Computed values

According to r2SCAN+rVV10, BiAuBr6 (C2/c) has a formation energy per atom of -0.50 eV atom⁻¹.
Experiment gives Al11Mn4 (P-1) a formation enthalpy of -318.1 kJ/mol, or -0.2198 eV/atom. At the r2SCAN level, triclinic Al11Mn4 shows a formation energy per atom of -0.22 eV atom⁻¹.
According to r2SCANh, RaPbSe2 (R-3m) has a formation energy per atom of -1.45 eV atom⁻¹.
According to r2SCAN+rVV10, BaRa2Br6 (I4/mmm) has a formation energy per atom of -2.50 eV atom⁻¹.
According to r2SCAN, Pd2ULi2 (I4/mmm) has a formation energy per atom of -0.34 eV atom⁻¹.
At the r2SCAN+U level, FeHF3(HF2) (Cc) shows a formation energy per atom of -2.10 eV atom⁻¹.
According to PBEsol, Bi3MgSm5 (P63/mcm) has a formation energy per atom of -0.69 eV atom⁻¹.
According to r2SCAN+D4, PaXeF9 (P1) has a formation energy per atom of -2.50 eV atom⁻¹.
At the r2SCAN+rVV10 level, LaTlOSe (P21/m) shows a formation energy per atom of -2.27 eV atom⁻¹.
At the r2SCAN level, ThPtGe (P-62m) shows a formation energy per atom of -1.00 eV atom⁻¹.
When NiB (orthorhombic, Cmcm) is measured, the formation enthalpy is -46.4 kJ/mol, or -0.24 eV/atom (298 K). At the r2SCAN level, NiB (nickel monoboride) (Pbca) shows a formation energy per atom of -0.06 eV atom⁻¹.
At the r2SCAN+rVV10 level, GeAs2Te4 (R-3m) shows a formation energy per atom of 0.14 eV atom⁻¹.
As measured, Ag2S (acanthite, P21/c) has a formation enthalpy of -32.6 kJ/mol (298.15 K). According to HSEsol, Ag2S (Cmcm) has a formation energy per atom of -0.06 eV atom⁻¹.
According to r2SCAN, Ni5Ba6O15 (R32) has a formation energy per atom of -2.02 eV atom⁻¹.
At the r2SCAN level, SnInCo3Ge (Cmmm) shows a formation energy per atom of 0.08 eV atom⁻¹.
According to r2SCAN, GdRuOs (Imma) has a formation energy per atom of -0.24 eV atom⁻¹.